DFT results

Calculations on a (100) slab of ZnMg5O6 (space group C2/m, No. 12) (thickness t = 12.7 Å) with vdW-DF2 yield a theoretical VBM–CBM gap of 3.51 eV.
Calculations on a sheet of r-BN (space group R3m) (1 layer) with DFT-HSE06 yield a theoretical VBM–CBM gap of 5.64 eV. Measurements on BN (R3m) find an optical gap of 6.15 eV (film, 1 layer, 4 K, deep-UV reflectance contrast).
With optB88-vdW, we obtain for a freestanding sheet of SnPbO2Cl2 (space group Pc, No. 7) (1-layer) a theoretical VBM–CBM gap of 2.07 eV.
Calculations on a (111) slab of antifluorite SnMg2 (thickness t = 3.9 Å) with DFT (LDA) yield a theoretical VBM–CBM gap of 0.27 eV. Measurements on bulk SnMg2 (antifluorite, Fm-3m) find a band gap of 0.21 eV (298 K).
With DFT-PBEsol, we obtain for a (110) slab of B2 CoFe (space group Pm-3m, No. 221) (thickness t = 11.9 Å) a theoretical VBM–CBM gap of 0.00 eV. As measured, bulk CoFe (phase not stated) has a band gap of 0 eV (metallic, no gap).
With HSE06@PBE, we obtain for a (110) slab of ordered In0.5Ga0.5N (space group I-42d, No. 122) (thickness t = 5.1 Å) a theoretical VBM–CBM gap of 1.49 eV. In the lab, In0.5Ga0.5N (alloy, wurtzite, P63mc) shows a band gap of 1.75 eV (film, 295 K, optical absorption).
Calculations on TlF-I (space group P4/nmm, No. 129) with HSE06@PBE yield a theoretical VBM–CBM gap of 3.76 eV.
With vdW-DF-cx, we obtain for a freestanding sheet of ordered Zr0.5Ti0.5Te2 (space group P2/m, No. 10) (2-layer-thick film) a theoretical VBM–CBM gap of 0.00 eV.